DFT results

gallium monotelluride, Te(Ga)⁰ defect (site 2 of 3) in a sheet, 36-atom host supercell, Te-rich regime by PET-OMat-S (machine-learned potential) → energy of formation 1.11 eV
GaO₃Sc in C2/m by GGA-PBE → shortest interatomic distance 1.858 Å
CSTa₂(11-20) slab in R-3m, d_slab = 8.1 Å by GGA-PBEsol → work function φ 4.13 eV
defect chalcopyrite Al₂CdTe₄ by GGA-PBE → density 4.758 g/cc, mean distance to the closest neighbouring atom 2.690 Å, a 6.287 Å, c 11.95 Å, mean bond length at the Al site for 4-fold coordination 2.660 Å; vs lab value: density 5.1 g/cm³ (defect chalcopyrite, structure assignment uncertain), a = 6.011, c = 12.21 Å (defect chalcopyrite, 298 K, structure assignment uncertain)
Mo₄Ta in I4/m, Zr(Ta) defect, 1 out of 5 by DFT-LDA → D(E) averaged from about 0.4 eV below to about 0.4 eV above E_F 0.531 states/eV per atom
SnO in Pmn21, sheet, 3 layers by r2SCAN+rVV10 → EA 3.33 eV; vs lab value: SnO (P4/nmm): electron affinity 3.8 eV (printed film about 4 nm thick, UPS)
α-copper indium selenide(110) slab, d_slab = 8.3 Å by GGA-PBEsol → ionization energy 5.06 eV; vs lab value: CuInSe2 (I-42d): ionisation energy 5.65 eV (single crystal, (011) face, photoelectron spectroscopy)
Ta5NbN6 in Pm, neutral C interstitial, 24-atom cell, from the pure elements by GGA-PBE (remark: doubtful: it includes the strain energy of another functional's geometry) → energy of formation 2.94 eV